crystal; symmetry; experiment; theory; result
Na2Se3Zr; C2/m; volume = 23.81 Å³/atom (diffraction); PBE; volume per atom 25 Å^3/atom
AlAs2Cs2K; Ibam; -; HSE06; calculated VBM–CBM gap 1.6 eV
AsMoNi; Pnma; -; PBE; ΔEf -0.2 eV atom⁻¹
KLi3S2; P-3m1; -; r²SCAN+rVV10; ΔEf -1.4 eV atom⁻¹
CrNaSe; P4/nmm; -; r2SCAN; calculated VBM–CBM gap 0.0 eV
Cs4F11Ni2Tl3; I4/mmm; -; r²SCAN+U; total magnetic moment per atom 0.0 μB per atom
CoF6Mn2; P2/m; -; r²SCAN+U; "mass density 4.15 g/cm^3; decomposition energy ΔEd (compound minus competing phases) 32 meV atom⁻¹"
FeO2; R-3; -; r²SCAN+U; "maximum on-site magnetic moment 3.82 μB; saturation magnetisation μ_0M_s 0.00 T; energetic preference for ferromagnetism over the lowest-lying alternative ordering -105 meV per magnetic atom"
wurtzite FLi; -; -; PBE0; total magnetic moment per atom 0.0 μB per atom
2H-LiNbS2; -; -; PBE; bulk modulus K 82 GPa
infinite-layer SrFeO2; P4/mmm; -; r2SCAN; "mass density 5.31 g/cm^3; decomposition energy ΔEd (compound minus competing phases) 71 meV atom⁻¹; cohesive energy (E_coh) 5.28 eV atom⁻¹"
AlF6Tl3; Fm-3m; -; r2SCAN; total magnetic moment per atom 0.0 μB per atom